First-principles data

1. K<sub>2</sub>ZnI<sub>2</sub>F<sub>2</sub> (I4/mmm): optB86b-vdW density 4.23 g/cm³, energy above competing phases 73 meV/atom
2. SnS<sub>2</sub> (R-3m): DFT (r2SCAN) electronic permittivity 6.70 [measured: SnS2 (P-3m1): electronic permittivity 7.6 (in the basal plane)]